M06-SX gives Te2Se [R3m] (external pressure of 1 GPa) a theoretical smallest direct gap of 1.115 eV. Experiment gives TiMnO3 (R3c) at ambient pressure an ordered moment of 3.9 μB (for Mn, at 2 K, by neutron diffraction). HSE gives LiNbO3-type TiMnO3 (external pressure of 10 GPa) a theoretical smallest direct gap of 2.949 eV and a largest spin moment on one atom of 4.075 μB. Experimentally, unstrained GeBi2Te4 (trigonal, R-3m) has a band gap of 0.19 eV. HSE gives GeBi2Te4 [R-3m] (+1% (10-10) biaxial strain) a theoretical smallest direct gap of 1.124 eV and a hole mass (harmonic mean over directions) of 0.236 m_e. MS0 gives stannite BeCu2SnSe4 (at the lattice parameters of BeCu2GeSe4) (remark: doubtful: the gap is so narrow that the bands may be crossed or inverted) a theoretical smallest direct gap of 0.015 eV. GGA-PBEsol predicts that CsClF6 [R-3m] has a theoretical smallest direct gap of 3.394 eV. DD-PBE0 gives Na4WO5 [I4] a theoretical smallest direct gap of 6.879 eV. LC-ωPBE predicts that CdPb2SnS4 [C2/m] (remark: doubtful: the step to a band edge, which was taken from another method's bands, may not hold here) has a theoretical smallest direct gap of 4.619 eV. r²SCAN0 gives Cu2Ga2Se2TeS [P1] a theoretical smallest direct gap of 2.327 eV.